- CuAlS2 [Pna21]: HSE calculated minimum vertical gap between the valence and conduction bands 3.34 eV; vs experiment: CuAlS2 (chalcopyrite, I-42d): band gap 3.5 eV
- CuAlSn2P4 [I-4, no. 82]: HSE calculated minimum vertical gap between the valence and conduction bands 1.47 eV, calculated band gap in the presence of spin-orbit coupling 1.45 eV
- Li12HgCd5S12 [C2, no. 5]: HSE calculated minimum vertical gap between the valence and conduction bands 2.62 eV, calculated band gap in the presence of spin-orbit coupling 2.61 eV
- Ba2ZnS3 [Pnma, no. 62]: HSE calculated minimum vertical gap between the valence and conduction bands 2.95 eV, mass per unit volume 4.49 g/cm³, E_hull (compound itself excluded from the hull) -7 meV atom⁻¹; vs experiment: band gap 3.18 eV (powder, optical absorption spectrum), density 4.5 g/cm³ (orthorhombic, experimental)
- CdSb2 [I4_122, no. 98]: HSE calculated minimum vertical gap between the valence and conduction bands 0.75 eV, calculated band gap in the presence of spin-orbit coupling 0.32 eV
- Hf5O9S [P21/c]: HSE calculated minimum vertical gap between the valence and conduction bands 2.15 eV
- MgCuP [F-43m, no. 216]: HSE calculated minimum vertical gap between the valence and conduction bands 1.84 eV
- GaB4As5 [I-4, no. 82]: HSE calculated minimum vertical gap between the valence and conduction bands 2.63 eV
- CsTaO3 (caesium tantalate) [Pbcm, no. 57]: HSE calculated minimum vertical gap between the valence and conduction bands 5.83 eV
- Cs4Nb4Mo3O14 [P-6, no. 174]: HSE calculated minimum vertical gap between the valence and conduction bands 2.14 eV
- AgPb3F8 [P4/mbm, no. 127]: HSE06+D3 calculated minimum vertical gap between the valence and conduction bands 2.66 eV, calculated band gap in the presence of spin-orbit coupling 2.63 eV, mass per unit volume 7.38 g/cm³, E_hull (compound itself excluded from the hull) 1 meV atom⁻¹
- BaHf3TiV7O24 [P1, no. 1]: HSE calculated minimum vertical gap between the valence and conduction bands 2.67 eV, mass per unit volume 4.68 g/cm³, E_hull (compound itself excluded from the hull) 58 meV atom⁻¹